Computed values

[r2SCAN+rVV10] orthorhombic K2CuBi (space group Cmcm): mass per unit volume = 4.39 g/cc, decomposition energy ΔE_d (compound minus competing phases) = 84 meV atom⁻¹, atomisation energy per atom = 2.42 eV atom⁻¹
[r2SCAN meta-GGA] rhombohedral LuVN2 (space group R-3m): max. atomic moment = 1.30 μ_B, magnetization = 0.00 T, Fermi-level spin polarization magnitude = 0.00 %, FM stabilisation energy against the most favourable competing order = -92 meV per magnetic atom
[r2SCAN+rVV10] orthorhombic CrRuTe3 (space group Pmn2_1) (remark: the magnetic order is undecided): net magnetic moment μ = 0.78 μ_B/atom
[r2SCAN meta-GGA] TaN (space group P63/mmc): heat of formation = -1.30 eV atom⁻¹ [lab value: TaN (phase not stated): formation enthalpy = -59 kcal/mol (298 K)]
[a learned potential, on a structure that the potential relaxed and DFT didn't] monoclinic Pt3GeSe5 (space group P2_1): mean atomic volume of the structure optimised with a machine-learned potential and not with DFT = 19.06 A^3/atom, MLIP formation energy (MLIP-relaxed structure, no DFT relaxation) = -0.300 eV atom⁻¹, energy relative to competing phases from a machine-learning potential, on a geometry optimized with the potential but not with DFT = 187 meV atom⁻¹
[r2SCAN+rVV10] TiSe2S (space group P21/m), (201) surface: γ_surf = 0.29 J/m²
[r2SCAN meta-GGA] tetragonal MnCr2VTe6 (1 0 3) (space group I4_1/amd): γ_surf = 0.37 J/m²
[r2SCAN meta-GGA] trigonal Co2SbO6 (space group P-31m): calculated band-gap energy = 0.00 eV
[r2SCAN meta-GGA] Ta3W (space group Immm): heat of formation = -0.06 eV atom⁻¹
[r2SCAN+rVV10] orthorhombic CuTiSbS4 (space group Pmn2_1): calculated direct gap E_g^dir = 0.60 eV
[the learned potential PET-MAD, at its own relaxed structure and not DFT's] rhombohedral CaGeO3 (space group R-3): V_0 (MLIP-relaxed structure) = 14.20 A^3/atom, MLFF-predicted E_form after MLFF relaxation = -2.494 eV atom⁻¹, formation energy with respect to competing phases, with relaxations and energies from the same ML interatomic potential = 46 meV atom⁻¹ [lab value: CaGeO3 (P-1): formation enthalpy = -1280 kJ/mol (298 K, thermochemical tables); CaGeO3 (Pnma): volume = 10.32 Å³/atom (diffraction)]
[r2SCAN meta-GGA] orthorhombic Y9C (space group C222_1): max. atomic moment = 0.49 μ_B, magnetization = 0.25 T, Fermi-level spin polarization magnitude = 21 %
[r2SCAN+rVV10] triclinic Pd2Sn2S15 (space group P1): heat of formation = -0.24 eV atom⁻¹
[r2SCAN meta-GGA] monoclinic La2AlWN5 (space group Cc): heat of formation = -1.30 eV atom⁻¹
[r2SCAN meta-GGA] monoclinic Ca6Nb5S16 (space group Cm), NSP calculation: average volume per atom = 21.8 A^3/atom
[r2SCAN meta-GGA] V6ZnIn (space group P4/mmm), (211) surface: γ_surf = 2.18 J/m²